DFT results

Calculations on Ag2PtGa (F-43m) with DFT-PBE yield a density of states within about 0.2 eV of the Fermi level of 0.341 states/eV per atom, a mean Fermi velocity of 10.25 10⁵ m/s, a Drude plasma energy (mean over directions) of 7.643 eV, a resistivity times mean free path, ρλ (mean over directions) of 8.789 10⁻¹⁶ Ω m², an elastic constant C11 of 126.4 GPa and an elastic constant C12 of 127.1 GPa.
Calculations on CdZn3O4 (Cm) with DFT-PBEsol yield a calculated smallest direct gap of 0.281 eV. In the lab, CdZn3O4 (alloy, P63mc) shows a band gap of 2.46 eV (film, near-band-edge luminescence).
Calculations on Fe8Co7Ni (P4/mmm) (pressurized to 9 GPa) with DFT-PBEsol (remark: doubtful) yield a magnetic moment of 1.7 μB per atom.
Calculations on NbMoCu6 (P-6m2) (at 8 GPa) with DFT (r2SCAN) yield a volume of 12 Å³ per atom.
Calculations on HfSTe (R3m) with PBE+D3(BJ) yield a density of states within about 0.2 eV of the Fermi level of 0.352 states/eV per atom, a mean Fermi velocity of 2.090 10⁵ m/s, a shear modulus (Hill average) of 12.11 GPa, a Young's modulus (Hill average) of 32.36 GPa, an elastic constant C11 of 75.63 GPa and an elastic constant C12 of 45.39 GPa.
Calculations on SiGe2P4 (P2_1/m) with MACE-MPA-0 (machine-learned potential) yield a formation energy of 0.2 eV per atom.
With DFT-PBEsol, we obtain for Ru3Rh (P-6m2) (-1.5% (0001) biaxial strain) a lowest optical phonon at the zone centre (negative if imaginary) of 131.1 cm⁻¹.
Calculations on In3GaP3As (Pmm2) with DFT-PBEsol yield a volume of 25 Å³ per atom.